When CdPtV₆ (Pm3̄, #200) is calculated with r2SCAN (remark: doubtful), the λ_ep is 0.931 and the electronic mean free path ℓ at room temperature is 1.109 nm.
Measurements on unstrained IrSn (P63/mmc) find a volume of 19.05 Å³/atom (diffraction). We ran HSE06 on NiAs-type IrSn (P6₃/mmc, #194) (+1% biaxial strain in the (11-20) plane) and found that its atomic volume is 19.3 A^3/atom.
We ran PBEsol on Si₈TiW₃ (P4/mmm, #123) and found that its atomic volume is 13.5 A^3/atom.
We ran r2SCAN on ordered CdS₀.₈Se₀.₂ (R3m, #160) and found that its atomic volume is 26.0 A^3/atom.
When Zr5Sn (Cmmm) is calculated with PET-OMat-S (machine-learned potential), the G_Hill is 26.11 GPa, the isotropic Young's modulus in the Voigt–Reuss–Hill (VRH) scheme is 71.55 GPa, the Voigt-Reuss-Hill Poisson ratio ν_VRH is 0.370, the polycrystalline P-wave velocity is 4.255 km/s, the polycrystalline transverse sound velocity is 1.931 km/s and the Debye temperature (elastic) is 228.8 K.
We ran HSE06 on ordered Ge₀.₅Si₀.₅O₂ (P222₁, #17) (on the lattice of SnSiO4) and found that its calculated lowest direct bandgap is 5.644 eV.
We ran PBEsol on ordered Hg₀.₂₅Zn₀.₇₅S (Cm, #8) (at 1.5 GPa) and found that its lowest optical phonon frequency at Γ (imaginary shown as negative) is 29.70 cm⁻¹.
We ran HSE12+SOC on Ag₂GeTe₃ (Cm, #8) and found that its atomic volume is 31.5 A^3/atom.
We ran PET-OMat-S (machine-learned potential) on GaHf₂Mn₃ (R3̄m, #166) and found that its K_0 is 153 GPa.
When Sr2ScAgO4 (P4/mmm) is calculated with CAM-B3LYP, the calculated E_g is 6.34 eV.
We ran MACE-MPA-0 (machine-learned potential) on TaNbRu (Fmm2) and found that its maximum zone-centre vibrational frequency of the computational cell is 235.0 cm⁻¹ and its ΔH_mix relative to Ta₂Ru (I4/mmm) and Nb₂Ru (I4/mmm) is -12.22 meV per atom.
When CaLa₂OSn (P4/mmm, #123) is calculated with r2SCAN, the formation energy from the elements is -1.66 eV atom⁻¹.